Calculated properties

compound; space group; case; functional; result; observed
LiBa₂RuO₆; Fm3̄m, no. 225; -; time-dependent LDA; main EELS peak energy (TDDFT) 27.7 eV; -
Ba₅In₆O₁₄; Cmc2₁, no. 36; -; Boltzmann equation in r2SCAN; mean relative phonon linewidth at room temperature (BTE, r2SCAN) 8.64 %; -
BaV₃O₈; P2₁/m, no. 11; -; r2SCAN+U; "density 4.29 g cm⁻³; decomposition energy (negative if stable) -16 meV/atom"; -
Cd₂Ge₃O₈; P4₃32, no. 212; -; G₀W₀@r2SCAN (with r2SCAN's spin-orbit coupling added); "computed minimum direct band gap (G0W0+SOC) 4.19 eV; computed difference between the direct and fundamental band gaps (G0W0+SOC) 0.03 eV"; -
kesterite Ag₂ZnSnTe₄; -; -; Boltzmann equation in r2SCAN; "fractional contribution of intermode tunnelling to κ_ph at room temperature from the phonon Boltzmann equation in r2SCAN 4.63 %; max-to-min anisotropy ratio of the phonon thermal conductivity at room temperature from r²SCAN BTE calculations 1.02; smallest eigenvalue of the κ_L tensor at room temperature (r2SCAN-BTE) 1.70 W m⁻¹ K⁻¹; mean relative phonon linewidth at room temperature (BTE, r2SCAN) 3.87 %; average lattice thermal conductivity at room temperature from the Boltzmann transport equation with r2SCAN 1.72 W m⁻¹ K⁻¹"; -
GdNiO₂; C2/m, no. 12; -; HSE06; "highest Γ-point phonon frequency without LO–TO splitting (HSE06) 678 cm^-1; HSE06-calculated scattering efficiency S of the strongest Raman band above 50 cm⁻¹ 59.4 10⁻⁹ per cm and steradian; sum of HSE06 scattering efficiencies of all Raman peaks above 50 cm⁻¹ excluding longitudinal optical phonons 127.0 10⁻⁹ per cm and steradian; fraction of the total integrated Raman intensity in the strongest peak (HSE06) 47 %"; -
BaLa₂ZnO₅; I4/mcm, no. 140; -; HSE06; cell volume per atom 15.3 A^3/atom; volume = 15.37 Å³/atom (diffraction)
SrPd₄Si₂(110); Cmmm, no. 65; -; r2SCAN; electron work function 2.82 eV; -
Rb₂Mo(O₂)₄ (rubidium tetraperoxomolybdate(VI)); P2₁/c, no. 14; -; r2SCANh; magnetic moment 0.00 μB/atom; -
L10 manganese aluminum; -; -; r2SCAN, from the optical spectrum; intraband plasma energy ħω_p 4.11 eV; -
α-Bi2O3; P21/c; -; r2SCAN with the gap of HSE06, with independent particles; "maximum principal long-wavelength index of refraction 2.39; Wemple–DiDomenico oscillator energy 6.7 eV"; -
Y₅Ag₂Bi; I4/mcm, no. 140; -; the Boltzmann equation for a metal (r2SCAN, scaled by Ziman's formula, with PBEsol's spin-orbit correction); r2SCAN Ziman electron-phonon resistivity at 77 K, SOC-corrected where applicable 28.09 μΩ·cm; -
Mn2Fe5Al; I4/mmm; -; r2SCAN; bulk elastic modulus 143 GPa; -
C11b tungsten disilicide; -; -; r2SCAN; "lowest plasma energy E_p over electric-field directions 2.62 eV; plasma frequency anisotropy ω_p,mid/ω_p,max along the principal axes 0.89; integrated solar absorptance A_sol of an optically flat surface 57 %; visible light transmittance of a film 10 nm thick 26 %; plasmonic FOM (−Re ε/Im ε) at 350 nm 0.00; R at 350 nm 51 %"; -
ScHf2Sb; P42/mmc; -; r2SCAN; bulk elastic modulus 101 GPa; -
Al₂TeS₂; Cc, no. 9; temperature: 300; r2SCAN; "κ_L along the highest-κ direction at room temperature (r2SCAN, BTE) 5.14 W m⁻¹ K⁻¹; r2SCAN-BTE orientationally averaged lattice thermal conductivity at room temperature in the isotopically pure limit 3.72 W m⁻¹ K⁻¹; four-phonon scattering fraction for heat-carrying modes at room temperature from the Boltzmann transport equation with r2SCAN 16.3 %; MFP below which phonons contribute 50% of κ_lat at room temperature (r²SCAN, BTE) 27.6 nm; κ_L along a at room temperature (BTE, r2SCAN) 3.04 W m⁻¹ K⁻¹; lattice thermal conductivity along the b axis at room temperature (BTE, r2SCAN) 2.96 W m⁻¹ K⁻¹"; -
MgAl₂SiN₄; I4̄2m, no. 121; -; r2SCAN; "κ_L along a at room temperature (BTE, r2SCAN) 125.55 W m⁻¹ K⁻¹; lattice thermal conductivity along the b axis at room temperature (BTE, r2SCAN) 125.55 W m⁻¹ K⁻¹; lattice thermal conductivity κ_L in the c direction at room temperature from the phonon BTE with the r2SCAN functional 118.72 W m⁻¹ K⁻¹; MFP below which phonons contribute 50% of κ_lat at room temperature (r²SCAN, BTE) 169.0 nm; r2SCAN-BTE orientationally averaged lattice thermal conductivity at room temperature in the isotopically pure limit 131.37 W m⁻¹ K⁻¹; four-phonon scattering fraction for heat-carrying modes at room temperature from the Boltzmann transport equation with r2SCAN 1.8 %"; -
Th5C4; R-3m; -; r2SCAN; cell volume per atom 21.5 A^3/atom; -
CrVO4-type VPO4; Cmcm; -; Boltzmann equation in the hybrid HSE06; "fractional contribution of the wave-like channel to κ_ph at room temperature (BTE, HSE06 force constants) 1.13 %; average phonon linewidth-to-frequency ratio at room temperature from the Boltzmann transport equation with HSE06 0.91 %"; -
YAgIn₂; I4/mmm, no. 139; -; r2SCAN, from the Fermi surface; average unscreened plasma frequency 4.72 eV; -
Ni₇Ge(331); Fm3̄m, no. 225; -; r2SCAN; γ_surf 2.22 J m⁻²; -
monoclinic Y₂MoO₆; -; -; r2SCAN with independent particles and HSE06's gap, at 589 nm; "birefringence at 589 nm (if below the direct band gap) 0.107; n at 589 nm (for ħω < direct E_g) 2.16"; -
Ti₂VPd; P4/mmm, no. 123; -; r2SCAN; computed E_gap 0.00 eV; -
BiCo₂BP₂O₁₀; P2₁/m, no. 11; -; r2SCAN+U; cell volume per atom 10.9 A^3/atom; volume = 10.92 Å³/atom (293 K, diffraction)
RbCu₂TaTe₄; Ama2, no. 40; -; AMSET without the carriers' screening of phonons (r2SCAN's bands fitted to HSE06's, with spin-orbit coupling); "hole mobility at 600 K (AMSET) 8 cm² V⁻¹ s⁻¹; AMSET-calculated p-type power factor maximized over carrier concentration at 600 K 5.5 μW/(cm K²); thermoelectric power from AMSET for 10¹⁹ holes/cm³ at 600 K 421 uV/K; figure of merit zT at 600 K and optimal hole doping, using an assumed value of κ_l 0.28; AMSET hole mobility along the second-best axis at 600 K 7 cm² V⁻¹ s⁻¹; inverse hole lifetime due to polar phonons in the impurity-free crystal at 600 K 235.6 per ps"; -
SrNiF₄; Cmc2₁, no. 36; -; r2SCAN+U; "maximum local magnetic moment 1.73 Bohr magnetons; saturation magnetization 0.00 T; magnetic energy difference ΔE = E_other − E_FM (lowest-energy other order) -31 meV per magnetic atom"; -
Mn₂FeAl₄; C2/m, no. 12; -; time-dependent r2SCAN; main EELS peak energy (TDDFT) 17.8 eV; -
ZnIn₂Se₄ (zinc indium selenide); I4̄, no. 82; -; r2SCAN+rVV10; "density 5.41 g cm⁻³; decomposition energy (negative if stable) -19 meV/atom; atomisation energy per atom 3.28 eV atom⁻¹"; density = 5.36 g/cm³ (direct experimental density, not x-ray)
UHf₄N₆; Cmcm, no. 63; -; r2SCAN+rVV10; "density 12.70 g cm⁻³; decomposition energy (negative if stable) 14 meV/atom; atomisation energy per atom 7.54 eV atom⁻¹; DOS(E_F) 0.28 per eV per atom"; -
Ti₃InO; Cmcm, no. 63; -; r2SCAN; cell volume per atom 14.9 A^3/atom; -
ZrAl₃C₃; P6₃/mmc, no. 194; start: r²SCAN; G₀W₀@r2SCAN; "hot-electron lifetime at 2 eV (G0W0) 5.0 fs; electron λ_inel (2 eV, G₀W₀) 2.3 nm; G0W0 quasiparticle lifetime of holes 2 eV below the Fermi level 25.5 fs; inelastic scattering length of holes at 2 eV in the G0W0 approximation 8.3 nm; electron λ_inel (5 eV, G₀W₀) 1.3 nm"; -
Mg₅Pd₂In₄; Pbam, no. 55; -; r2SCAN; "plasma frequency anisotropy ω_p,mid/ω_p,max along the principal axes 0.83; integrated solar absorptance A_sol of an optically flat surface 20 %; visible light transmittance of a film 10 nm thick 20 %; plasmonic FOM (−Re ε/Im ε) at 633 nm 1.10; R at 633 nm 78 %; absolute reflectance anisotropy between polarizations at 633 nm 21 points"; -